Relaxed structures from a DFT study of interstitial Mo in ZrSiO4 (I41/amd)

They can include metastable forms and reference structures, such as a clean host or a free molecule. Learned potentials proposed many of the starting structures, and made any amorphous part.

A periodic cell (MoO64Si16Zr16, charge -1, atomic moments summing to 0.9 μB), relaxed in r2SCAN:
97
Lattice="6.6226 -6.6226 5.988 6.6226 6.6226 5.988 -6.6226 -6.6226 5.988" pbc="T T T"
O 1.184 -1.57 2.609
O -1.267 -1.714 2.688
Si -0.028 -1.599 3.718
Zr 3.197 1.639 3.667
O 3.298 -0.445 4.134
O 3.288 -2.878 4.166
O 0.063 -2.834 4.771
O 0.018 -0.388 4.796
Zr 0.061 -4.932 5.196
Si 3.31 -1.649 5.227
O 4.484 -4.903 5.602
O -2.008 -4.831 5.559
O 2.094 -4.969 5.664
O 2.097 1.568 5.705
O 4.545 1.61 5.662
O -4.451 -5.006 5.789
O 4.535 -1.657 6.29
O 2.103 -1.645 6.308
Zr 6.501 4.905 6.637
Si 3.322 -4.977 6.727
Si -3.092 -4.868 6.721
Zr 6.625 -1.7 6.749
Zr 0.006 -1.63 6.705
Si 3.337 1.614 6.728
O 0.006 -6.161 7.147
O 6.136 -6.247 7.055
O 0.01 -3.728 7.144
O 6.617 2.829 7.12
O 6.582 -3.761 7.187
O 6.655 0.39 7.158
Mo -5.004 -6.45 7.32
O -2.891 -6.166 7.713
O 3.303 -6.208 7.782
O 3.34 -3.762 7.796
O -3.201 -3.695 7.802
O 3.351 0.41 7.828
O 3.304 2.842 7.802
Zr -3.254 -8.325 8.25
Zr 3.293 -8.3 8.216
Si 0.011 -4.947 8.232
Zr 3.321 -1.678 8.222
Si 6.639 1.628 8.197
Si 6.798 -4.932 8.359
O 1.235 -1.692 8.639
O -1.219 -1.645 8.605
O -1.185 -8.313 8.684
O 1.235 -8.285 8.666
O 7.831 -1.666 8.701
O 5.395 -1.643 8.654
O 1.251 -4.971 9.282
O 5.452 -5.007 9.34
O -1.197 -4.948 9.314
O 5.417 1.652 9.258
O 7.859 1.67 9.275
O 7.755 -4.344 9.619
Zr 3.368 -4.994 9.714
Si -0.007 -1.687 9.678
Zr 3.338 1.636 9.692
Zr 9.95 1.654 9.719
Si 0.031 -8.318 9.753
Si 6.59 -1.632 9.756
O 3.299 -7.079 10.143
O 3.358 -2.899 10.117
O 9.955 -2.875 10.127
O 3.255 -9.527 10.158
O 3.312 -0.45 10.193
O 9.915 -0.435 10.16
O -0.056 -2.911 10.738
O -0.013 -0.471 10.735
O 0.028 -9.532 10.824
O 0.023 -7.09 10.806
O 6.618 -0.371 10.779
O 6.42 -2.757 10.918
Si 3.301 -8.295 11.217
Zr -0.013 -4.998 11.194
Si 3.323 -1.714 11.217
Si 9.869 -1.68 11.204
Zr -0.05 -11.647 11.315
Zr 6.62 -4.877 11.283
O 2.091 -4.98 11.634
O 4.521 -4.973 11.662
O 2.072 -1.843 12.245
O 2.102 -8.297 12.318
O 4.545 -8.281 12.254
O 4.507 -1.677 12.324
O 8.645 -1.679 12.266
O 11.053 -1.717 12.295
Si 3.296 -4.982 12.716
Zr 6.59 -1.62 12.749
O 6.642 -6.194 13.184
O 6.65 -3.744 13.203
O 3.306 -6.203 13.786
O 3.323 -3.784 13.81
Zr 3.305 -8.26 14.232
Si 6.655 -4.981 14.263
O 5.413 -4.984 15.304
O 7.875 -5.006 15.335
